DFT results

## CuPt-ordered In<sub>2</sub>PAs (R3m, #160), -1% equibiaxial strain in (0001)
MACE-MPA-0 (machine-learned potential) results
mean atomic volume: 27.7 A^3/atom

## LaFeO<sub>2</sub>S (P4/mmm, #123)
DFT (PBE) results
mean atomic volume: 14.5 A^3/atom

## Na<sub>6</sub>Mn<sub>7</sub>O<sub>14</sub> (R-3, #148)
PBE+U results
mean atomic volume: 11.5 A^3/atom

## CdHgTe<sub>2</sub> (P-4m2, #115)
PET-MAD-S 1.6 (machine-learned potential) results
mean atomic volume: 35.3 A^3/atom

## rocksalt SnTe (Fm-3m, #225), at 1.5 GPa
DFT (PBEsol) results
mean atomic volume: 30.1 A^3/atom
measured: SnTe (Fm-3m) at ambient pressure: volume 31.45 Å³/atom (diffraction)

## Ba<sub>2</sub>SnTiO<sub>6</sub> (Fm-3m, #225)
PBE+U results
mean atomic volume: 13.9 A^3/atom

## GeSn<sub>7</sub> (P-43m, #215), [110] axis strained uniaxially by +1.6%
DFT (PBEsol) results
mean atomic volume: 33.3 A^3/atom

## Sb<sub>2</sub>O<sub>3</sub> (P-3m1, #164), at 3 GPa
PBE+D3(BJ) results
mean atomic volume: 13.9 A^3/atom
measured: Sb2O3 (Fd-3m) at ambient pressure: volume 17.10 Å³/atom (diffraction)